DFT results

Crystal & Space group & Case & Functional & Remark & Result & measured \\
\hline
Ca$_2$Pt$_4$AuSn$_3$ & C222 & Cd-for-Sn substitution (5-fold site), 1/9 substitution & DFT-r2SCAN & - & a-axis length 5.880 angstrom; cell parameter along the b axis 5.893 angstrom; lattice parameter c 12.28 angstrom; average nearest-neighbor distance at the 5-coordinate dopant site 2.733 angstrom; ΔV$_{atom}$/V$_{atom}$ 0.190 % & - \\
Ba$_3$MnSn$_2$O$_9$ & P$\bar{3}$m1 & neutral Mn on the Sn site, 30-site supercell & PBEsol+DMFT & - & maximum dynamically screened moment of a d shell in the paramagnetic state 3.041 Bohr magnetons; largest instantaneous d-shell magnetic moment 3.236 Bohr magnetons & - \\
Fe2CoPt3 & - & (010) film, about 11 Å thick ({110} on the underlying tetragonal axes), with Ru for the outermost Fe & DFT-HSE06 & - & theoretical energy band gap 0.0 eV & - \\
NiC2N2S2 & C2/m & - & HISS & - & theoretical maximum gap around the Fermi energy 3.577 eV; theoretical energy of the lowest unoccupied state relative to the highest occupied state 3.577 eV; maximum local spin moment 1.642 Bohr magnetons & band gap = 2.5 eV (powder, diffuse reflectance), ordered moment = 1.75 μB (for Ni, at 1.5 K, by neutron diffraction, on a powder) \\
Ga$_2$Al$_3$P$_5$ & I$\bar{4}$m2 & Ge-for-P substitution (site 1 of 3), 1/25 substitution & DFT-PBEsol & doubtful & net μ$_{spin}$ per cell 0.208 Bohr magnetons; maximum local spin moment 0.030 Bohr magnetons & - \\
K$_2$MnGeF$_6$ & R$\bar{3}$ & In-for-Ge substitution, 1/4 substitution & r²SCAN+rVV10 & doubtful: it includes the strain energy of another functional's geometry & substitution energy -0.6 eV & - \\
CdCrF$_6$ & R$\bar{3}$ & Bi-for-Cd substitution, 1/4 substitution & DFT-r2SCAN & doubtful & theoretical maximum gap around the Fermi energy 1.468 eV & - \\
Pd6SnBi2 & Cm & Ga substituting for Sn, 1 in 4 & r²SCAN+SOC & doubtful: it includes the strain energy of another functional's geometry & substitution energy 0.1 eV & - \\
HfZrCN & P4mm & neutral vacancy on the N sublattice (next to 2 Hf and 4 Zr), 48-atom supercell, referenced to the pure elements & DFT-HSE06 & doubtful: it includes the strain energy of another functional's geometry & defect formation energy 3.4 eV & - \\
stannite-type copper zinc germanium sulfide & - & In substitutional on Ge, sublattice concentration 1/5 & DFT-PBEsol & - & substitution energy -0.2 eV & - \\
(001) TaW$_2$Mo$_8$ surface & C2/m & d$_{slab}$ = 5.9 Å & DFT-PBEsol & - & density of states N(E) averaged over approximately E$_F$ ± 0.2 eV 1.060 states/eV per atom & - \\
MoMnIr$_2$ & P4/mmm & neutral vacancy on the Mo sublattice, 32-site supercell & PBEsol+DMFT & - & maximum dynamically screened moment of a d shell in the paramagnetic state 1.920 Bohr magnetons; largest instantaneous d-shell magnetic moment 2.671 Bohr magnetons & - \\
PbZrO$_3$ & Pbam & Sn-for-Pb substitution (8-fold site), 1/8 substitution & DFT-r2SCAN & - & theoretical maximum gap around the Fermi energy 2.868 eV; theoretical energy of the lowest unoccupied state relative to the highest occupied state 2.868 eV & - \\
Tl$_2$Cu$_2$GeTe$_4$ & Fmm2 & neutral Ge on the Tl site, 36-atom supercell, referenced to the pure elements & DFT-PBEsol & - & defect formation energy 1.0 eV & - \\
Al$_3$GaP$_2$As$_2$ & I4/mmm & - & vdW-DF3-opt2 & - & density of states N(E) averaged over approximately E$_F$ ± 0.4 eV 0.426 states/eV per atom; ΔH$_{mix}$ relative to Al$_2$PAs (P4/mmm) and Ga$_2$PAs (P4/mmm) 12.21 meV per atom & - \\
Sn$_3$Ge$_3$Se$_5$Te & P3m1 & Bi-for-Sn substitution (site 2 of 3), 1/9 substitution & DFT-HSE06 & - & theoretical energy of the lowest unoccupied state relative to the highest occupied state 0.000 eV & - \\
MgIrZn$_2$ & I$\bar{4}$m2 & Cd-for-Mg substitution, 1/9 substitution & DFT-r2SCAN & - & density of states N(E) averaged over approximately E$_F$ ± 0.4 eV 0.342 states/eV per atom & - \\
Rh2Sn & Pnma & (001) surface, 12.0 Å film & DFT-PBEsol & - & density of states N(E) averaged over approximately E$_F$ ± 0.2 eV 0.927 states/eV per atom & - \\
(11$\bar{2}$0) Al$_5$As$_3$Sb$_2$ surface & R3m & d$_{slab}$ = 4.1 Å & DFT-HSE06 & - & E$_{vac}$ − E$_{CBM}$ 3.5 eV & - \\
RbNbAsO$_5$Cl & P4/nmm & - & DFT-PBEsol & - & volume per atom 19 Å^3/atom & - \\
Cs4BeP2 & R-3m & - & r²SCAN+SOC & doubtful: it includes the strain energy of another functional's geometry & formation energy -0.5 eV atom⁻¹ & - \\
Fr2MgH4 & I4/mmm & - & DFT-HSE06 & - & theoretical maximum gap around the Fermi energy 3.702 eV; theoretical energy of the lowest unoccupied state relative to the highest occupied state 3.702 eV & - \\
NiPt & P3m1 & - & PBEsol+DMFT & - & maximum dynamically screened moment of a d shell in the paramagnetic state 0.479 Bohr magnetons; largest instantaneous d-shell magnetic moment 1.064 Bohr magnetons; quasiparticle mass renormalisation 2.082 & - \\
(100) MnFeSn$_4$ surface & I422 & d$_{slab}$ = 9.7 Å & DFT (LDA) & - & net magnetic moment μ 0.6 μB/atom & - \\